Computed values

At the r2SCAN meta-GGA level, In6S7 in P21/m, no. 11 shows a calculated least direct gap of 0.46 eV. Measurements on it find a band gap of 0.75 eV (intrinsic dark conductivity).
At the MS2 level, 3C-SiC in F-43m, no. 216 shows a volume of 10.3 Å³ per atom. In the lab, it shows a volume of 10.35 Å³/atom (diffraction).
At the PBE+D3 level, Tl4Nb2S11 in P-1, no. 2 (remark: D3 may have made this false) shows a formation energy of -0.57 eV per atom.
At the r2SCAN-L level, A15 Zr3Au shows a lattice constant a of 5.524 Å. In the lab, it shows a = 5.482 Å (A15).
According to G0W0 from PBE, BaAl4Se7 in Pc, no. 7 (cell and ions relaxed in r2SCAN+rVV10) has a calculated band gap of 3.86 eV.
According to vdW-DF-cx, orthorhombic perovskite ScAlO3 has a bulk modulus of 219 GPa. Experiment gives it a bulk modulus of 218 GPa (orthorhombic perovskite, 298 K).
At the DFT (PBEsol) level, Sr2SnS3F2 in Pnma shows a lattice constant a of 5.894 Å, a lattice constant b of 18.801 Å and a lattice constant c of 5.885 Å. Measurements on Sr2SnS3F2 (Pnma) find a = 5.936, b = 18.842, c = 5.949 Å (diffraction, on the paper's own axes).
According to OFR2, hexagonal ErSi2 has a volume of 18.3 Å³ per atom.
At the PBE0 level, TmFeO3 in Pnma, no. 62 (remark: 4f moments left out) shows a spin moment of Fe of 3.98 μB.
According to AM05, C40 CrSi2 in P6222 has a lattice constant a of 4.358 Å and a lattice constant c of 6.305 Å. Experiment gives CrSi2 (P6222) a = 4.42 Å (γ hP9).
According to rev-vdW-DF2, A15 Nb3Sn in Pm-3n has a net magnetic moment of 0.00 μB per atom.
According to r2SCAN+D4, rock-salt BaS in Fm-3m has a lattice constant a of 6.406 Å. In experiments on it, a = 6.37 Å (face-centered cubic).
At the DFT (PBE) level, reedmergnerite (NaSi3BO8) shows a bulk modulus of 68 GPa. Measurements on it find a bulk modulus of 69 GPa (reedmergnerite, single crystal, high-pressure X-ray diffraction).
At the HSEsol level, GdAlO3 perovskite in Pnma shows an elastic constant C33 of 408 GPa, an elastic constant C44 of 152 GPa and an elastic constant C66 of 166 GPa.
According to r2SCAN+rVV10, α-KHF2 in I4/mcm has a lattice constant a of 5.574 Å and a lattice constant c of 6.654 Å. As measured, it has a = 5.668, c = 6.801 Å (X-ray diffraction).
According to vdW-DF-cx, polydymite (Ni3S4) has a formation energy of -0.47 eV per atom. In the lab, it shows a formation enthalpy of -301.2 kJ/mol (298 K).